Calculated properties

tetragonal Nb3Mo3C4 [P4mm], -1.6% isotropic strain within the (001) plane
functional: r2SCAN
volume: 12 Å³ per atom

tetragonal WSiO4 [P-421m]
functional: PBE
volume: 10 Å³ per atom

GeSiO4 [Pmn21]
functional: PBE
volume: 9 Å³ per atom

CsNa5S6 [Amm2]
functional: AM05
volume: 26 Å³ per atom

tetragonal AgCuGa2Se4 [I-4], +1% isotropic strain within the (001) plane
functional: PET-MAD-S 1.6 (machine-learned potential)
volume: 24 Å³ per atom

zinc-blende aluminum monophosphide [F-43m]
functional: GFN1-xTB (tight binding)
volume: 22 Å³ per atom

Na2CoGeO4 [Pmn21], -1% biaxial strain in the (100) plane
functional: PBEsol
volume: 13 Å³ per atom
experimental value: unstrained Na2CoGeO4 (Pc): volume 13.38 Å³/atom (diffraction)

4H-carborundum, +4.5% isotropic strain within the (0001) plane
functional: PBEsol
volume: 11 Å³ per atom
experimental value: unstrained SiC (R3m): volume 10.36 Å³/atom (diffraction)

orthorhombic cobalt digermanide [Cmce]
functional: PBEsol
volume: 14 Å³ per atom

C15 LaNi2 [Fd-3m]
functional: MACE-MPA-0 (machine-learned potential)
volume: 17 Å³ per atom
experimental value: volume 15.86 Å³/atom (diffraction)

cubic nickel monosilicide [Fm-3m]
functional: GFN1-xTB (tight binding)
volume: 14 Å³ per atom
experimental value: NiSi (Pnma): volume 12.10 Å³/atom (diffraction)

rhombohedral Ta3Co8Al [R3m], at a pressure of 5 GPa
functional: PBE
volume: 12 Å³ per atom

orthorhombic lithium beryllium silicate [C2221], -0.5% isotropic strain within the (001) plane
functional: PBEsol
volume: 9 Å³ per atom
experimental value: unstrained Li2BeSiO4 (Pc): volume 8.88 Å³/atom (diffraction)

orthorhombic SnPb2Se2Te [Immm]
functional: PBEsol
volume: 29 Å³ per atom

rhombohedral In4PAs2Sb [R3m], +2% isotropic strain within the (0001) plane
functional: SevenNet-l3i5 (machine-learned potential)
volume: 31 Å³ per atom

orthorhombic NaCdSb [Pnma], -1.2% isotropic strain within the (100) plane
functional: r²SCAN+D3(BJ)
volume: 26 Å³ per atom

monoclinic Sn3SeTe2 [C2/m]
functional: r2SCAN
volume: 31 Å³ per atom

trigonal AuGaSSe [P-3m1]
functional: PBE+D3(BJ)
volume: 21 Å³ per atom

tetragonal LaBiAl2O6 [I-42m]
functional: vdW-DF-cx
volume: 11 Å³ per atom

tetragonal ordered Zr0.5Hf0.5O2 [P-4m2], at a pressure of 3 GPa
functional: PBE
volume: 11 Å³ per atom

GeSi4 [R-3m], -0.75% uniaxial strain along [1-100]
functional: Tersoff (force field)
volume: 20 Å³ per atom

monoclinic Cd2CuGeO4 [Cm]
functional: PBE
volume: 15 Å³ per atom

orthorhombic PdCdSi [Fmmm]
functional: PBEsol
volume: 17 Å³ per atom

tetragonal GeBiGaS4 [I-4m2]
functional: PBE
volume: 22 Å³ per atom

rhombohedral zinc germanium dinitride [R-3m]
functional: PET-OMat-S (machine-learned potential)
volume: 10 Å³ per atom
experimental value: ZnGeN2 (Pna21): volume 11.40 Å³/atom (diffraction)

monoclinic ordered Sc0.125In0.875N [C2/m], under uniaxial strain of -3% in the [001] direction
functional: PBE
volume: 13 Å³ per atom

tetragonal NbWRh3Co3 [P-4m2]
functional: SevenNet-0 (machine-learned potential)
volume: 13 Å³ per atom

Gd2ScAlO6 [P4/mmm]
functional: PBE
volume: 12 Å³ per atom

rhombohedral Zn5S2Se2Te [R3m], +0.8% isotropic strain within the (10-10) plane
functional: PET-MAD-S 1.6 (machine-learned potential)
volume: 23 Å³ per atom

orthorhombic Mg2Co3O5 [Imm2]
functional: MACE-MPA-0 (machine-learned potential)
volume: 12 Å³ per atom

MnSnCl6 [R3], +2% biaxial strain in the (0001) plane
functional: rev-vdW-DF2
volume: 26 Å³ per atom

monoclinic magnesium metasilicate [C2/m], under uniaxial strain of +1.5% in the [010] direction
functional: SevenNet-0 (machine-learned potential)
volume: 10 Å³ per atom
experimental value: unstrained MgSiO3 (Pbca): volume 10.39 Å³/atom (diffraction)